Calculations on tetragonal Ba2FePbS6 (space group P4/mmm) with HSE06 hybrid DFT yield a total magnetic moment per atom of 0.42 μ_B/atom.

With r²SCAN+SOC, we obtain for tetragonal FeN (space group I4/mmm) a total magnetic moment per atom of 0.00 μ_B/atom.

Calculations on tetragonal W2FeB2 (space group P4/mbm) (+1.5% uniaxial deformation along [001], cell otherwise fixed) with PBEsol+SOC yield a total magnetic moment per atom of 0.33 μ_B/atom.

With r2SCAN meta-GGA, we obtain for tetragonal MnGaGe (space group P4/nmm) ((001) plane strained biaxially by +2%, remaining dimensions unchanged) a total magnetic moment per atom of 0.93 μ_B/atom. When unstrained MnGaGe (P4/nmm) is measured, the saturation moment per atom is 0.5533 μB (4.2 K, saturation magnetization).

Calculations on monoclinic VO2 (space group C2/m) with PBEsol+SOC yield a total magnetic moment per atom of 0.33 μ_B/atom.

With HSE06 hybrid DFT, we obtain for monoclinic FeCoNi4 (space group P2_1/m) a total magnetic moment per atom of 1.38 μ_B/atom.

With DFT (PBEsol), we obtain for hexagonal Ni2Mo3O8 (space group P6_3mc) ((0001) plane strained biaxially by +2%, remaining dimensions unchanged) (remark: doubtful: this method may have relaxed the cell to another structure than the given one) a total magnetic moment per atom of 0.30 μ_B/atom.

Calculations on K3MnCl5 (space group I4/mcm) (spins ferromagnetic) with HISS yield a total magnetic moment per atom of 0.56 μ_B/atom.